{"compound": "germanium disulphide", "space_group": "No. 137", "system": "[001] axis strained uniaxially by +3%", "measured": "unstrained GeS2 (I-42d): volume = 22.88 Å³/atom (diffraction)", "method": "rVV10", "volume [Å^3/atom]": 23.2}